Within DFT-PBEsol, NbRuGe (#187) is found to have an elastic stiffness constant C$_{13}$ of 100.2 GPa, an elastic stiffness constant C$_{33}$ of 391.6 GPa, an elastic stiffness constant C$_{44}$ of 69.66 GPa, a Voigt-Reuss-Hill Poisson ratio ν$_{VRH}$ of 0.320, a longitudinal sound velocity v$_l$ (polycrystalline) of 6.001 km/s and a S-wave velocity of the polycrystalline material of 3.089 km/s. Co$_2$Pt$_3$Cu (#123) was studied in DFT-PBEsol, where its elastic stiffness constant C$_{13}$ equals 190.1 GPa, its elastic stiffness constant C$_{33}$ equals 317.6 GPa, its elastic stiffness constant C$_{44}$ equals 130.3 GPa, its largest atomic spin magnetic moment equals 1.919 μ_B, its Voigt-Reuss-Hill Poisson ratio ν$_{VRH}$ equals 0.306 and its longitudinal sound velocity v$_l$ (polycrystalline) equals 4.880 km/s. V$_2$W (#164) was studied in DFT-PBEsol, where its elastic stiffness constant C$_{13}$ equals 202.7 GPa, its elastic stiffness constant C$_{33}$ equals 310.9 GPa, its elastic stiffness constant C$_{44}$ equals 77.10 GPa, its Voigt-Reuss-Hill Poisson ratio ν$_{VRH}$ equals 0.382, its longitudinal sound velocity v$_l$ (polycrystalline) equals 5.285 km/s and its S-wave velocity of the polycrystalline material equals 2.311 km/s. TiIr$_2$RhAl$_4$ (#166) was studied in DFT-PBEsol (remark: not the ground state), where its elastic stiffness constant C$_{13}$ equals 115.1 GPa, its elastic stiffness constant C$_{33}$ equals 349.1 GPa, its elastic stiffness constant C$_{44}$ equals 69.43 GPa, its largest atomic spin magnetic moment equals 0.871 μ_B, its Voigt-Reuss-Hill Poisson ratio ν$_{VRH}$ equals 0.341 and its longitudinal sound velocity v$_l$ (polycrystalline) equals 5.467 km/s. Within DFT-PBEsol, Sc$_2$TiZn$_6$ (#191) is found to have an elastic stiffness constant C$_{13}$ of 53.50 GPa, an elastic stiffness constant C$_{33}$ of 135.9 GPa, an elastic stiffness constant C$_{44}$ of 59.00 GPa, a largest atomic spin magnetic moment of 0.296 μ_B, a Voigt-Reuss-Hill Poisson ratio ν$_{VRH}$ of 0.223 and a longitudinal sound velocity v$_l$ (polycrystalline) of 5.460 km/s. Within rVV10, Zr$_3$S$_5$Te (#157) is found to have an elastic stiffness constant C$_{13}$ of 9.34 GPa, an elastic stiffness constant C$_{33}$ of 34.52 GPa, an elastic stiffness constant C$_{44}$ of 8.36 GPa and a Voigt-Reuss-Hill Poisson ratio ν$_{VRH}$ of 0.237. Pb4SnSeTe4 (R-3m) was studied in DFT-PBEsol, where its elastic stiffness constant C$_{13}$ equals 36.24 GPa, its elastic stiffness constant C$_{33}$ equals 67.61 GPa, its elastic stiffness constant C$_{44}$ equals 46.88 GPa, its Voigt-Reuss-Hill Poisson ratio ν$_{VRH}$ equals 0.247, its longitudinal sound velocity v$_l$ (polycrystalline) equals 3.256 km/s and its S-wave velocity of the polycrystalline material equals 1.887 km/s. Within DFT-PBEsol, Ti$_5$Zn$_4$Al (#123) is found to have an elastic stiffness constant C$_{13}$ of 107.5 GPa, an elastic stiffness constant C$_{33}$ of 155.8 GPa, an elastic stiffness constant C$_{44}$ of 110.8 GPa and a Voigt-Reuss-Hill Poisson ratio ν$_{VRH}$ of 0.321. zinc metastannate (#155) was studied in DFT-PBEsol, where its elastic stiffness constant C$_{13}$ equals 110.7 GPa, its elastic stiffness constant C$_{33}$ equals 248.1 GPa, its elastic stiffness constant C$_{44}$ equals 52.57 GPa and its Voigt-Reuss-Hill Poisson ratio ν$_{VRH}$ equals 0.352. Within DFT (LDA), In$_4$AlP$_5$ (#119) is found to have an elastic stiffness constant C$_{13}$ of 57.48 GPa, an elastic stiffness constant C$_{33}$ of 102.5 GPa, an elastic stiffness constant C$_{44}$ of 47.10 GPa, a Voigt-Reuss-Hill Poisson ratio ν$_{VRH}$ of 0.290, an empirically estimated Vickers hardness of 5.389 GPa and a longitudinal sound velocity v$_l$ (polycrystalline) of 5.220 km/s. LaYAgZn (#99) was studied in DFT-PBEsol, where its elastic stiffness constant C$_{13}$ equals 54.57 GPa, its elastic stiffness constant C$_{33}$ equals 77.96 GPa, its elastic stiffness constant C$_{44}$ equals 32.82 GPa, its Voigt-Reuss-Hill Poisson ratio ν$_{VRH}$ equals 0.329, its longitudinal sound velocity v$_l$ (polycrystalline) equals 3.689 km/s and its S-wave velocity of the polycrystalline material equals 1.861 km/s. Within DFT-PBEsol, MoCo5 (P-62m) is found to have an elastic stiffness constant C$_{13}$ of 160.3 GPa, an elastic stiffness constant C$_{33}$ of 509.8 GPa, an elastic stiffness constant C$_{44}$ of 121.2 GPa, a largest atomic spin magnetic moment of 0.881 μ_B, a Voigt-Reuss-Hill Poisson ratio ν$_{VRH}$ of 0.291 and a longitudinal sound velocity v$_l$ (polycrystalline) of 6.681 km/s. Within DFT (LDA), Sc$_2$FeAg (#123) is found to have an elastic stiffness constant C$_{13}$ of 89.17 GPa, an elastic stiffness constant C$_{33}$ of 140.5 GPa, an elastic stiffness constant C$_{44}$ of 42.53 GPa, a Voigt-Reuss-Hill Poisson ratio ν$_{VRH}$ of 0.334, a longitudinal sound velocity v$_l$ (polycrystalline) of 5.123 km/s and a S-wave velocity of the polycrystalline material of 2.560 km/s. RbLi2BiCl6 (R-3) was studied in DFT-r2SCAN, where its elastic stiffness constant C$_{13}$ equals 7.74 GPa, its elastic stiffness constant C$_{33}$ equals 22.50 GPa, its elastic stiffness constant C$_{44}$ equals 5.30 GPa, its Voigt-Reuss-Hill Poisson ratio ν$_{VRH}$ equals 0.286, its longitudinal sound velocity v$_l$ (polycrystalline) equals 2.981 km/s and its S-wave velocity of the polycrystalline material equals 1.633 km/s. Cd$_5$ZnS$_2$Se$_4$ (#157) was studied in DFT-PBEsol, where its elastic stiffness constant C$_{13}$ equals 40.69 GPa, its elastic stiffness constant C$_{33}$ equals 92.97 GPa, its elastic stiffness constant C$_{44}$ equals 14.73 GPa, its Voigt-Reuss-Hill Poisson ratio ν$_{VRH}$ equals 0.363, its longitudinal sound velocity v$_l$ (polycrystalline) equals 3.871 km/s and its S-wave velocity of the polycrystalline material equals 1.797 km/s. CuFeSb (P4/nmm) was studied in DFT-PBEsol, where its elastic stiffness constant C$_{13}$ equals 76.03 GPa, its elastic stiffness constant C$_{33}$ equals 211.0 GPa, its elastic stiffness constant C$_{44}$ equals 48.72 GPa, its largest atomic spin magnetic moment equals 2.289 μ_B, its Voigt-Reuss-Hill Poisson ratio ν$_{VRH}$ equals 0.311 and its longitudinal sound velocity v$_l$ (polycrystalline) equals 4.601 km/s. As measured, CuFeSb (P4/nmm) has an ordered moment of 1.5 μB (for Fe, neutron powder diffraction).